First-principles data

1. AlSbO₃ (R3m, No. 160): HSE calculated bandgap 4.3 eV
2. LiCaAs (Pnma, No. 62): HSE calculated bandgap 1.8 eV
3. CuAl₃Sb₂Se₂ (P4̄m2, No. 115): HSE calculated bandgap 1.3 eV
4. freieslebenite AgPbSbS₃: HSE calculated bandgap 1.9 eV; vs experiment: band gap = 1.5 eV (freieslebenite)
5. Hg₂CdZnS₄ (I4̄2m, No. 121): DD-r2SCANH with spin-orbit coupling calculated bandgap 1.5 eV
6. Sr₄V₄O₁₁ (R3̄m, No. 166): HSE calculated bandgap 2.1 eV
7. RbLa2CuS4 (Cmcm): r²SCAN calculated bandgap 1.3 eV
8. Ho₂InTe (Cmcm, No. 63): HSE (remark: 4f levels left out) calculated bandgap 0.0 eV
9. CaAgPO4 (Cmcm): r²SCAN calculated bandgap 2.5 eV
10. NaYMgMoO₆ (P2₁, No. 4): r²SCAN calculated bandgap 3.0 eV
11. Mg3ZnSe4 (Pmn21): G0W0 with spin-orbit coupling calculated bandgap 4.1 eV
12. MgZnO₂ (Pmc2₁, No. 26), start: HSE06: G0W0 from HSE06 with spin-orbit coupling calculated bandgap 5.2 eV; vs experiment: MgZnO2 (alloy, P63mc): band gap = 4.5 eV (film)
13. AgPt₂Se₄ (P2/m, No. 10): HSE calculated bandgap 0.7 eV
14. Laves phase CsBi2 (Fd-3m): r²SCAN calculated bandgap 0.0 eV; vs experiment: band gap = 0 eV (a metal, no gap)
15. Bi₈S₃ (R3̄m, No. 166): HSE calculated bandgap 0.0 eV
16. LiVAs (P4/nmm, No. 129): GGA-PBEsol calculated bandgap 0.0 eV